Simulation summary

FeGa2Te4 (space group P-42m, #111); MACE-MPA-0 (machine-learned potential) (remark: not the ground state); formation energy from the elements: -0.21 eV/atom
Ca2SnTe3 (space group P-3m1, #164); optB88-vdW; formation energy from the elements: -1.31 eV/atom
Y2SiAlC (space group P4/mmm, #123); DFT-PBEsol; formation energy from the elements: -0.46 eV/atom
Ti3N (space group R-3c); RPA@r2SCAN; formation energy from the elements: -0.96 eV/atom
CdMgPt2Al (space group I-4m2, #119); DFT (LDA); formation energy from the elements: -0.54 eV/atom
SrSi2 (space group R-3m, #166); PBEsol+D3(BJ) (remark: doubtful: it includes the strain energy of another functional's geometry); formation energy from the elements: -0.44 eV/atom [lab value: SrSi2 (I41/amd): formation enthalpy -120.9 kJ/mol (298 K, Knudsen effusion mass spectrometry and weight loss)]
RuPdZn2 (space group Fm-3m, #225); DFT-HSE06; formation energy from the elements: -0.27 eV/atom
InGa2AlAs4 (space group I-42m, #121); DFT-r2SCAN; formation energy from the elements: -0.47 eV/atom
L21 YPd2In; DFT-r2SCAN; formation energy from the elements: -0.88 eV/atom
HfGe2TiO8 (space group Cmmm); DFT (LDA); formation energy from the elements: -2.81 eV/atom
TaSi3C4 (space group R3m, #160); OFR2; formation energy from the elements: -0.10 eV/atom
CaRu3B2 (space group P6/mmm); RPA@r2SCAN; formation energy from the elements: -0.21 eV/atom
Pd4Al3 (space group Immm, #71); AM05 (remark: doubtful: it includes the strain energy of another functional's geometry); formation energy from the elements: -0.73 eV/atom
AgInSn (space group P42/mmc); DFT-PBEsol; formation energy from the elements: -0.03 eV/atom
Ti2TaN3 (space group Immm); DFT-PBEsol; formation energy from the elements: -1.67 eV/atom
Ca4N2ClI (space group R-3m, #166); DFT (LDA); formation energy from the elements: -1.73 eV/atom